Crystal, Symmetry, System, Functional, Calculated electronic band gap [eV], observed
scandium gold oxide (ScAuO₂), "P6₃/mmc, hexagonal", fixed ScAgO₂ cell, HSE06, 2.97, -
InAl₂NAs₂, "I-4m2, tetragonal", -, HSE06, 0.42, -
zinc-blende GaP, -, at 0.5 GPa, GW (G0W0@PBEsol), 2.04, "GaP (zincblende, F-43m) at ambient pressure: band gap 2.25 eV (300 K)"
α-GeTe, -, (0001) in-plane biaxial strain of +2.4%, B3PW91, 1.21, unstrained GeTe (R3m): optical gap 0.5 eV
NaCl-type ScSe, -, -, PBEsol, 0.00, -
half-Heusler ZrNiSn, F-43m, -, GW (G0W0@LDA), 0.89, band gap 0.46 eV (activation of high-temperature resistivity)
rutile SnO2, P42/mnm, at 3 GPa, PBE0@PBE, 3.61, SnO2 (P42/mnm) at ambient pressure: band gap 3.5 eV (approximate)
scandium indium gallium nitride (ScInGaN₃), "P3m1, trigonal", -, HSE06, 2.88, -
rock-salt BaTe, Fm-3m, -, WC, 1.37, -
Ru-Cu-Al compound RuCu₂Al, "P-3m1, trigonal", -, PBEsol, 0.00, -
zinc-blende ZnO, -, (001) in-plane biaxial strain of -1.2%, HSE06@PBE, 2.44, "unstrained ZnO (zinc blende, F-43m): band gap 3.27 eV"
fluorite CdF2, Fm-3m, -, HSE06@PBE, 5.14, band gap 8.0 eV (approximate)
silver gold sulfide (AgAuS), "Cmcm, orthorhombic", -, PBEsol0, 1.64, -
Pb₂MgS₂Se, "P-3m1, trigonal", -, SCAN, 0.50, -
antifluorite Li2S, Fm-3m, -3% uniaxial strain along [111], PBE, 3.29, -
ordered AlP₀.₅As₀.₅, "P3m1, trigonal", -, GW (G0W0@PBE), 2.37, -